Simulation summary

TiWCo4Al2 [P4/mmm], 2 + 2 superlattice; PW91; DOS within ~0.4 eV of E$_{F}$: 0.661 states/eV per atom; spin polarization near the Fermi level: 34.29 %; max. atomic spin moment m$_{s}$: 1.162 μ_B
cubic CsGeBr$_{3}$; DFT (r2SCAN); calculated density: 4.369 g cm⁻³; mean distance to the closest neighbouring atom: 2.995 angstrom; a-axis lattice constant: 5.531 angstrom; average bond length from Ge to its 6 closest atoms: 2.766 angstrom
Hf$_{2}$TiCrN$_{4}$ [P$\bar{3}$m1], 1 + 1 superlattice; DFT (LDA); net magnetization: 0.28 μ_B/atom
HfTe$_{2}$, two-dimensional crystal; DFT (LDA); electron work function: 4.96 eV
NbWS$_{2}$Te$_{2}$ [P3m1]; DFT (LDA) (remark: doubtful); DOS within ~0.4 eV of E$_{F}$: 0.467 states/eV per atom
Cd2MgZnO4 [P-4m2], 1 + 1 superlattice; DFT (PBEsol); ΔE$_{f}$: -1.51 eV atom⁻¹
Cr$_{2}$Se$_{2}$Te, two-dimensional crystal; DFT (LDA); max. atomic spin moment m$_{s}$: 2.833 μ_B
BaSrTiSnO$_{6}$ [P4/mmm], 2 + 2 superlattice; SevenNet-l3i5 (machine-learned potential); bulk modulus K: 151 GPa
WMoS$_{2}$Te$_{2}$ [P3m1]; rev-vdW-DF2; calculated density: 7.829 g cm⁻³; mean distance to the closest neighbouring atom: 2.532 angstrom; a-axis lattice constant: 3.347 angstrom; c: 13.10 angstrom; average bond length from S to its 3 closest atoms: 2.435 angstrom
Al$_{2}$AsP [P$\bar{4}$m2]; HSE06@PBE; calculated band gap E$_{g}$: 2.16 eV
cubic CsPbBr$_{3}$ [Pm$\bar{3}$m]; DFT (r2SCAN); average volume per atom: 41.4 A^3/atom; vs experiment: volume 40.45 Å³/atom (diffraction)
PdCd$_{2}$Zn [Pmm2]; PET-MAD-S 1.6 (machine-learned potential); ΔE$_{f}$: -0.23 eV atom⁻¹
HfZrSe$_{2}$Te$_{2}$ [C2/m], 2 + 2 superlattice; PBE+D3(BJ); DOS within ~0.4 eV of E$_{F}$: 0.238 states/eV per atom
ZrVSiGe [Pmm2]; rVV10; DOS within ~0.4 eV of E$_{F}$: 0.807 states/eV per atom
MnCo3 [Pmm2]; PET-OMat-S (machine-learned potential); bulk modulus K: 144 GPa
InAlO$_{3}$, two-dimensional crystal, two layers, turned 180°, O over Al; optB88-vdW (remark: doubtful); electron work function: 8.22 eV